First-principles data

Experiment gives Mg0.25Zn0.75O (alloy, wurtzite, P63mc) a band gap of 3.8 eV (film, 300 K, optical absorption). DFT-LDA gives MgZn3O4 [I4/mmm] a calculated band gap Eg of 1.62 eV.
DFT (PBEsol) gives WO3 [P-421m] (-1.5% biaxial strain in the (100) plane) (remark: without LO-TO splitting) a highest Γ-point phonon frequency of 1035 cm⁻¹.
HLE16 gives half-Heusler VCoGe an optical anisotropy Δn (ne − no) of 0.000.
DFT (PBEsol) predicts that monoclinic K₃Al₂GaSb₃H₃ [Cm] has a direction-averaged optical dielectric constant of 7.571 and an orientationally averaged refractive index in the long-wavelength limit of 2.752.
TM predicts that hexagonal CaAg₂Ga₃ [P6/mmm] has a V/N of 18.7 Å3/atom.
PET-OMat-S (machine-learned potential) predicts that rhombohedral Y₂Sc₃In₂N₇ [R3m] (under biaxial strain of -4.5% in the (0001) plane, other dimensions fixed) (remark: without LO-TO splitting) has a highest Γ-point phonon frequency of 660 cm⁻¹.
DFT (PBEsol) gives CdSn4Te5 [I4/mmm] a formation energy from the elements of -0.28 eV per atom.
r2SCAN+D3(BJ)-ATM predicts that monoclinic La₂YCu₃O₆ [C2/m] (remark: doubtful) has an electron band mass of 0.74 m_e.
As measured, Li0.5Ag0.5GaSe2 (alloy, I-42d) has a band gap of 2.2 eV. DD-PBE0+SOC predicts that tetragonal LiAgGa₂Se₄ [I4̄2m] has a calculated band gap Eg of 1.62 eV.
DFT (PBEsol) gives monoclinic PbPtO₄ [P2/m] a mass density of 10.49 g/cm^3, a mean nearest-neighbor separation of 2.024 angstrom, a lattice parameter a of 4.754 angstrom, a unit-cell parameter b of 3.263 angstrom, a c-axis length of 4.759 angstrom and a conventional unit-cell parameter β of 91.63 degrees.
HSE06 hybrid DFT predicts that tetragonal Fe₃Co₄Ga [P4/mmm] has a net magnetic moment μ of 1.88 Bohr magnetons per atom.
r2SCAN+rVV10 gives monoclinic Hf₂GeS₄Se₂ [Cm] ([010] axis strained uniaxially by -1.5%) a V/N of 23.1 Å3/atom.
r2SCAN+D3(BJ) gives VPtS3Se [P3m1] a net magnetic moment μ of 0.17 Bohr magnetons per atom.
DFT (PBEsol) predicts that cubic Cu₄SnBi [F4̄3m] has a formation energy from the elements of 0.11 eV per atom.
DFT (PBEsol) gives tetragonal GaAl₂N₃ [I4̄m2] (remark: without LO-TO splitting) a highest Γ-point phonon frequency of 765 cm⁻¹.
HSE06 hybrid DFT predicts that HfMn2Pt9 [P-3m1] (remark: doubtful) has a formation energy from the elements of -0.82 eV per atom.
r2SCAN meta-GGA predicts that tetragonal Pt₅Au [P4/mmm] has a V/N of 15.6 Å3/atom.
r2SCAN+rVV10+SOC predicts that tetragonal AgCuAl₂Te₄ [I4̄] (+3% isotropic strain within the (100) plane) has a calculated smallest direct gap of 1.269 eV.
Measurements on Nb2O5 (C2/c) find a volume of 11.91 Å³/atom (diffraction). DFT (PBEsol) predicts that Nb2O5 [Fdd2] (remark: doubtful) has a V/N of 24.1 Å3/atom.
AM05 predicts that orthorhombic Ag₃Pt₅ [Amm2] has a formation energy from the elements of 0.07 eV per atom.
r2SCAN meta-GGA predicts that orthorhombic Ca₂HgF₆ [Immm] (+1.2% isotropic strain within the (001) plane) has a largest F–ligand distance in the first coordination shell of 2.839 angstrom and an out-of-plane strain ε⊥ for the (001) orientation of -1.225 %.
GFN1-xTB (tight binding) predicts that trigonal NbWSSe₃ [P3m1] (2 GPa) has a frequency of the lowest Γ-point optical mode (negative values denote imaginary frequencies) of 20.43 cm⁻¹.
HSE06 hybrid DFT predicts that trigonal ordered In₀.₅Ga₀.₅P₀.₂₅As₀.₇₅ [P3m1] (4 GPa) has a relative volume change of -5.278 %.
MACE-MPA-0 (machine-learned potential) predicts that monoclinic SnSi₅ [C2/m] has a formation energy from the elements of 0.07 eV per atom.
HISS gives NaTbO2 [I41/amd] a net magnetic moment μ of 1.50 Bohr magnetons per atom.
r2SCANh predicts that hexagonal RbTaSe₂ [P6̄m2] has a calculated band gap Eg of 1.11 eV.
r2SCAN meta-GGA predicts that cubic TaC (-0.5% isotropic strain within the (110) plane) has a frequency of the lowest Γ-point optical mode (negative values denote imaginary frequencies) of 541.1 cm⁻¹.
LAK gives orthorhombic ordered Sn₀.₂₅Si₀.₇₅ [Pmn2₁] a calculated band gap Eg of 0.71 eV.
DFT (PBEsol) predicts that tetragonal NaGaSiO₄ [I4̄] has a formation energy from the elements of -2.34 eV per atom.
r2SCAN meta-GGA predicts that monoclinic ZrWSn₂Se₈ [C2/m] has a mass density of 5.926 g/cm^3, a mean nearest-neighbor separation of 2.614 angstrom, a lattice parameter a of 13.25 angstrom, a unit-cell parameter b of 7.780 angstrom, a c-axis length of 7.435 angstrom and a conventional unit-cell parameter β of 123.2 degrees.
PET-OMat-S (machine-learned potential) gives cubic ordered Hg₀.₂₅Mg₀.₇₅Se [P4̄3m] (remark: without LO-TO splitting) a highest Γ-point phonon frequency of 284 cm⁻¹.
r2SCAN meta-GGA predicts that NiAs-type ScTe [P6₃/mmc] (-2% isotropic strain within the (112̄0) plane) has a calculated band gap Eg of 0.00 eV.